Simulation summary

Calculations on a neutral Ga-on-In antisite (site 3 of 3) in InGaN2 in P3m1 (36-atom cell) with PBE0@PBE yield a calculated largest gap near EF of 2.083 eV and a calculated energy gap between occupied and unoccupied states of 2.083 eV. Measurements on In0.5Ga0.5N (alloy, wurtzite, P63mc) find a band gap of 1.75 eV (film, 295 K, optical absorption). With HSEsol, we obtain for a neutral Al vacancy defect (Vac_Al) in trigonal ScInAlN3 in P3m1 (periodic cell with 24 atoms) (remark: doubtful: the moment doesn't fit the electron count, so bands are partly filled on this k-mesh) a calculated largest gap near EF of 1.387 eV, a calculated energy gap between occupied and unoccupied states of 0.000 eV, a total magnetization of the cell of 1.999 Bohr magnetons and a max. atomic spin moment ms of 0.436 Bohr magnetons.